DFT results

[HSE06] ordered Zn₀.₅Hg₀.₅Se [P3m1, No. 156], cell parameters taken from CdHgSe₂: theoretical band gap = 0.43 eV
[LAK] ordered In₀.₅Al₀.₅N [P3m1, No. 156]: theoretical band gap = 1.63 eV; vs experiment: In0.5Al0.5N (alloy, wurtzite, P63mc): optical gap 2.56 eV (film, sputtered on sapphire, degenerate n-type 10^20-10^21 cm-3, Burstein-Moss shifted)
[r2SCAN] Ag1 Li1 Te2 Zn1 [P3m1, No. 156]: density = 5.816 g/cm³, mean distance to the nearest neighbour = 2.741 Å, lattice constant a = 4.482 Å, lattice constant c = 7.148 Å, mean distance from the Ag site to its 9 nearest neighbours = 3.197 Å
[PBEsol] Ca4 O1 S3 [Pmn2₁, No. 31] (remark: without LO-TO splitting): highest zone-center phonon frequency = 374 cm-1
[r2SCAN] ordered In₀.₇₅Al₀.₂₅As [P3m1, No. 156]: formation energy = -0.43 eV/atom
[optB88-vdW] NiAs-type NbS, +2% uniaxial deformation along [1-100]: volume = 15.9 Å³/atom; vs experiment: unstrained NbS (P63/mmc): volume 15.42 Å³/atom (diffraction)
[PET-OMAD-S (machine-learned potential)] Hf1 O3 Pb1 [R3c, No. 161]: elastic constant C44 = 56.78 GPa, Poisson's ratio (Hill average) = 0.285, longitudinal speed of sound in a polycrystal = 4.424 km/s, transverse speed of sound in a polycrystal = 2.428 km/s, elastic Debye temperature = 335.2 K
[PBEsol] Au5 Mn1 [P-62m, No. 189], shear strain of +2.25% between the [0001] and [1-100] directions (remark: without LO-TO splitting): highest zone-center phonon frequency = 172 cm-1
[r2SCAN] Ga1 In2 N6 Sc3 [P-3m1, No. 164]: formation energy = -1.06 eV/atom
[r2SCAN+D3(BJ)] Au1 P1 S2 [Pm, No. 6], -1% equibiaxial strain in (100): volume = 21.6 Å³/atom
[BEEF-vdW] RbIBr2 [P63/mmc] (remark: doubtful: it relaxed to a cell whose proportions differ from the given one's by over 8%): volume = 56.1 Å³/atom
[HSE06] LiCaRuGa3 [R3m], -1.5% biaxial strain in the (0001) plane: theoretical band gap = 0.00 eV
[optB88-vdW] Ag2 Cu1 Mo2 [I4mm, No. 107], at a pressure of 8 GPa: volume = 14.9 Å³/atom
[HSE06] C2 Si1 V1 W2 [Cm, No. 8]: density of states within about 0.2 eV of the Fermi level = 0.420 states/eV per atom
[B1WC] ZnSiAs2 [Pna21]: theoretical band gap = 1.82 eV; vs experiment: ZnSiAs2 (chalcopyrite, I-42d): band gap 1.7 eV (300 K, direct)
[HSE06] LaScPt2Zn [I-4m2], +3% biaxial strain in the (001) plane (remark: without LO-TO splitting): highest zone-center phonon frequency = 236 cm-1
[PET-OMat-S (machine-learned potential)] As1 Zr3 [Pm-3n, No. 223]: volume = 20.5 Å³/atom
[MACE-MPA-0+D3(BJ) (machine-learned potential)] Al1 In2 Lu1 S6 [R3, No. 146]: formation energy = -1.14 eV/atom
[r2SCAN] SrCdO2 [Pnma], on the lattice of SrZnO2: mean distance to the nearest neighbour = 2.263 Å, mean distance from the Cd site to its 4 nearest neighbours = 2.201 Å
[HSE06] Ag2 Ba1 S1 Si1 Te3 [Cm, No. 8]: volume = 30.7 Å³/atom
[r2SCAN] Al3 Ir2 Ni1 Ti3 [P-62m, No. 189], +1.5% equibiaxial strain in (0001) (remark: without LO-TO splitting): highest zone-center phonon frequency = 363 cm-1
[HSE06+D3(BJ)] S4 Te2 Zr3 [P3m1, No. 156]: volume = 23.5 Å³/atom
[HSE06] Al2 Mg1 Se4 [I-42m, No. 121]: mean electron effective mass = 0.21 m_e
[r2SCAN] Ga2 N3 Sc1 [Imm2, No. 44]: volume = 12.4 Å³/atom
[r2SCAN] GaAsTe2 [R-3m]: formation energy = -0.03 eV/atom
[r2SCAN+D4] Al3 P2 Sb1 [P-4m2, No. 115]: volume = 23.0 Å³/atom
[MACE-MPA-0 (machine-learned potential)] Hf1 N1 Nb1 Si1 [R3m, No. 160]: volume = 14.4 Å³/atom
[SevenNet-0 (machine-learned potential)] Al4 Pd1 Si1 [I4₁/amd, No. 141] (remark: without LO-TO splitting): highest zone-center phonon frequency = 313 cm-1
[r2SCAN] As2 Ga1 In3 N1 Sb1 [Cm, No. 8] (remark: doubtful: the cell and its end members may not have kept one structure): energy of mixing from In3GaAs3Sb and In3GaN3Sb in the Cm structure = 136.5 meV/atom
[DD-r2SCANH] α-PbO2-type TiO₂, -1.5% equibiaxial strain in (001): theoretical smallest direct gap = 4.322 eV; vs experiment: unstrained TiO2 (anatase, I41/amd): smallest direct gap 3.98 eV (experiment quoted from earlier work)
[PBEsol] Al2 In1 Rh3 [P4/mmm, No. 123] (remark: without LO-TO splitting): highest zone-center phonon frequency = 384 cm-1
[PBEsol] Pd2 Si1 [Fm-3m, No. 225]: volume = 15.1 Å³/atom; vs experiment: Pd2 Si1 (P-62m): volume 13.94 Å³/atom (diffraction)